{"formula": "L12 PdAu3", "xc": "LDA", "mean density of states in a window of roughly ±0.2 eV centred on E_F [states/eV per atom]": 0.361, "average Fermi velocity [10⁵ m/s]": 8.830}
{"formula": "MoN", "sg": "#194", "case": "under biaxial strain of +1.6% in the (0001) plane, other dimensions fixed", "xc": "PBEsol", "mean density of states in a window of roughly ±0.2 eV centred on E_F [states/eV per atom]": 0.399, "energy difference ΔE with respect to the unstrained lattice [meV atom⁻¹]": 12.96, "mean in-plane stress (negative in compression) [GPa]": 12.74}
{"formula": "ZrTa3Si4", "sg": "#6", "xc": "r2SCAN", "mean density of states in a window of roughly ±0.2 eV centred on E_F [states/eV per atom]": 0.458}
{"formula": "TaTiO4", "sg": "#65", "xc": "revPBE", "mean density of states in a window of roughly ±0.2 eV centred on E_F [states/eV per atom]": 0.515, "spin polarization near the Fermi level [%]": 68.28, "maximum spin magnetic moment on a single atom [Bohr magnetons]": 0.576}
{"formula": "HfZrVN3", "sg": "#156", "case": "shear strain of +2.25% between the [11-20] and [0001] directions", "xc": "PBEsol", "remark": "doubtful", "mean density of states in a window of roughly ±0.2 eV centred on E_F [states/eV per atom]": 0.501}
{"formula": "ordered NiGe0.25Si0.75", "sg": "#146", "case": "ε_biax = +0.5% in the (0001) plane", "xc": "PBE", "mean density of states in a window of roughly ±0.2 eV centred on E_F [states/eV per atom]": 0.340}
{"formula": "ScSbSeTe2", "sg": "#44", "xc": "PBEsol", "mean density of states in a window of roughly ±0.2 eV centred on E_F [states/eV per atom]": 0.659}
{"formula": "Ga3AsBi2", "sg": "Imm2", "xc": "PBEsol", "mean density of states in a window of roughly ±0.2 eV centred on E_F [states/eV per atom]": 0.071}
{"formula": "fcc Cu", "experiment": "shear modulus 51.12 GPa (single crystal, 0 K, Hill average of ultrasonic pulse-echo single-crystal constants), Young's modulus 129.8 GPa (fcc), C11 169 GPa (fcc), C12 123 GPa (fcc, single crystal, 298 K)", "xc": "r2SCAN", "mean density of states in a window of roughly ±0.2 eV centred on E_F [states/eV per atom]": 0.285, "average Fermi velocity [10⁵ m/s]": 11.42, "Voigt–Reuss–Hill shear modulus [GPa]": 57.65, "VRH-averaged elastic modulus E [GPa]": 154.8, "elastic stiffness c11 [GPa]": 201.9, "elastic stiffness c12 [GPa]": 144.6}
{"formula": "Ag3Cu3Sn2", "sg": "Pm", "xc": "PBEsol", "mean density of states in a window of roughly ±0.2 eV centred on E_F [states/eV per atom]": 0.278}
{"formula": "Zr2WTiSi4", "sg": "Pm", "case": "-2.4% uniaxial strain along [100]", "xc": "r2SCAN", "mean density of states in a window of roughly ±0.2 eV centred on E_F [states/eV per atom]": 0.494, "energy difference ΔE with respect to the unstrained lattice [meV atom⁻¹]": 8.573, "stress along the uniaxial loading direction (positive for tension) [GPa]": -7.086}
{"formula": "WMo4As4P", "sg": "#8", "case": "under biaxial strain of +2.4% in the (001) plane, other dimensions fixed", "xc": "PBEsol", "mean density of states in a window of roughly ±0.2 eV centred on E_F [states/eV per atom]": 0.474, "energy difference ΔE with respect to the unstrained lattice [meV atom⁻¹]": 27.39, "mean in-plane stress (negative in compression) [GPa]": 11.23}